{"compound": "Li2GaScO4", "space_group": "#82", "method": "TASK", "me* [m₀]": 0.66}
{"compound": "V2Pd", "space_group": "#129", "method": "GGA-PBEsol", "ρλ perpendicular to the c-axis [10⁻¹⁶ Ω m²]": 7.086, "ρλ along the c-axis [10⁻¹⁶ Ω m²]": 21.02, "VRH Poisson's ratio": 0.377, "vL (polycrystal) [km s⁻¹]": 5.649, "aggregate shear-wave velocity VS [km s⁻¹]": 2.507, "Debye temperature from elastic constants [K]": 353.7}
{"compound": "ordered Mg0.25Cd0.75S", "space_group": "#115", "method": "GLLB-SC", "calculated E_gap [eV]": 2.98}
{"compound": "ordered GeS0.75Te0.25", "space_group": "#12", "method": "HSE03", "calculated smallest direct gap [eV]": 0.376}
{"compound": "Y2H2O2SeS", "space_group": "#6", "method": "GGA-PBEsol", "remark": "doubtful", "directionally averaged hole effective mass (harmonic mean) [m₀]": 0.896}
{"compound": "Hf2InN", "space_group": "#160", "method": "GGA-PBEsol", "remark": "without LO-TO splitting", "highest phonon wavenumber at q = 0 (without LO–TO splitting) [cm⁻¹]": 534}
{"compound": "BaScZn", "space_group": "#123", "method": "GGA-PBEsol", "B0 [GPa]": 31}
{"compound": "ordered Cd0.5Mg0.5O", "space_group": "#194", "method": "PBEsol+U", "wavenumber of the lowest-lying optical phonon at the Brillouin zone centre (negative if imaginary) [cm⁻¹]": -150.5}
{"compound": "ordered Hf0.5Zr0.5VSn", "space_group": "#63", "method": "HSE", "volume per atom [Å³/atom]": 19.1}
{"compound": "AuBiTe2", "space_group": "#166", "system": "in the unit cell of InBiTe2", "method": "r²SCAN", "remark": "without LO-TO splitting", "highest phonon wavenumber at q = 0 (without LO–TO splitting) [cm⁻¹]": 87}
{"compound": "cadmium(II) selenide (CdSe)", "space_group": "#225", "method": "GGA-PBEsol", "mean density of states in a window of roughly ±0.2 eV centred on EF [states/eV per atom]": 0.312, "Fermi velocity averaged over the Fermi surface [10⁵ m/s]": 4.184}
{"compound": "ordered Ga0.5Al0.5Sb0.75As0.25", "space_group": "#25", "method": "GGA-PBEsol", "volume per atom [Å³/atom]": 27.4}
{"compound": "Y2GeBr2", "space_group": "#166", "method": "PET-OMat-S+D3(BJ) (machine-learned potential)", "wavenumber of the lowest-lying optical phonon at the Brillouin zone centre (negative if imaginary) [cm⁻¹]": 75.80}
{"compound": "ordered InAs0.5Sb0.5", "space_group": "#8", "method": "BEEF-vdW", "volume per atom [Å³/atom]": 33.7}
{"compound": "chalcopyrite zinc tin antimonide", "system": "-2% [110] uniaxial strain", "method": "r²SCAN", "volume per atom [Å³/atom]": 31.2}
{"compound": "cobalt monogermanide (CoGe)", "space_group": "#62", "method": "DFT-LDA", "mean density of states in a window of roughly ±0.4 eV centred on EF [states/eV per atom]": 0.858}
{"compound": "Ga3Al2Bi4Sb", "space_group": "#1", "method": "DFT-LDA", "formation energy from the elements [eV atom⁻¹]": -0.02}
{"compound": "Sc4S", "space_group": "#166", "system": "under 1 GPa pressure", "method": "GGA-PBEsol", "remark": "without LO-TO splitting", "highest phonon wavenumber at q = 0 (without LO–TO splitting) [cm⁻¹]": 367}
{"compound": "Rh", "space_group": "P63/mmc", "method": "GGA-PBEsol", "wavenumber of the lowest-lying optical phonon at the Brillouin zone centre (negative if imaginary) [cm⁻¹]": 95.55}
{"compound": "TiIr7", "space_group": "#225", "method": "SevenNet-l3i5 (machine-learned potential)", "B0 [GPa]": 345}
{"compound": "Ba2OsBiO6", "space_group": "#148", "method": "r²SCAN", "remark": "not the ground state", "wavenumber of the lowest-lying optical phonon at the Brillouin zone centre (negative if imaginary) [cm⁻¹]": 38.07}
{"compound": "HfWSi", "space_group": "#69", "method": "r²SCAN", "mean density of states in a window of roughly ±0.2 eV centred on EF [states/eV per atom]": 0.593, "orientationally averaged unscreened plasma frequency [eV]": 3.911, "direction-averaged ρλ [10⁻¹⁶ Ω m²]": 14.28}
{"compound": "Al3As2Sb", "space_group": "#36", "method": "LMBJ", "calculated smallest direct gap [eV]": 1.712}
{"compound": "SrMgPdGe2", "space_group": "I-4m2", "method": "DFT-LDA", "remark": "doubtful: it includes the strain energy of another functional's geometry", "formation energy from the elements [eV atom⁻¹]": -0.64}
{"compound": "AgCuSn", "space_group": "#107", "method": "GGA-PBEsol", "remark": "doubtful", "Fermi velocity averaged over the Fermi surface [10⁵ m/s]": 10.50}
{"compound": "tantalum(IV) fluoride (TaF4)", "space_group": "#139", "method": "r2SCAN+D3(BJ)", "mean density of states in a window of roughly ±0.4 eV centred on EF [states/eV per atom]": 0.443, "max. Γ phonon freq. (computed cell) [cm⁻¹]": 646.4}
{"compound": "ordered YSc0.5Ga0.5N2", "space_group": "#160", "method": "r²SCAN", "mass per unit volume [g/cm^3]": 5.780, "mean nearest-neighbour distance [angstrom]": 2.302, "a [angstrom]": 3.308, "cell length c [angstrom]": 31.70, "average distance from the Ga site to its 6 nearest neighbors [angstrom]": 2.235}
{"compound": "RuCoGa2", "space_group": "#123", "system": "in the unit cell of RuPtGa2", "method": "WC", "mean density of states in a window of roughly ±0.2 eV centred on EF [states/eV per atom]": 0.679, "Fermi velocity averaged over the Fermi surface [10⁵ m/s]": 3.544, "spin polarization near the Fermi level [%]": -38.44, "maximum spin magnetic moment on a single atom [μB]": 0.416}
{"compound": "dreyerite (bismuth vanadium tetraoxide)", "system": "+4.5% [001] uniaxial strain", "method": "GGA-PBEsol", "volume per atom [Å³/atom]": 14.4, "measured": "unstrained BiVO4 (I41/amd): volume 14.63 Å³/atom (diffraction)"}
{"compound": "Mo3SiGe5", "space_group": "#5", "method": "r²SCAN", "Si–neighbour distance averaged over the 10 closest atoms [angstrom]": 2.693, "Ge–neighbour distance averaged over the 10 closest atoms [angstrom]": 2.708}
{"compound": "ordered Sn0.5Si0.25Ge0.25O2", "space_group": "#119", "method": "HSE", "remark": "without LO-TO splitting", "highest phonon wavenumber at q = 0 (without LO–TO splitting) [cm⁻¹]": 973}
{"compound": "CaSnO3", "space_group": "Cmcm", "system": "-1% uniaxial strain along [100]", "method": "GW (G₀W₀@PBEsol)", "calculated E_gap [eV]": 4.36, "measured": "unstrained CaSnO3 (Pnma): band gap 4.4 eV (powder, diffuse reflectance)"}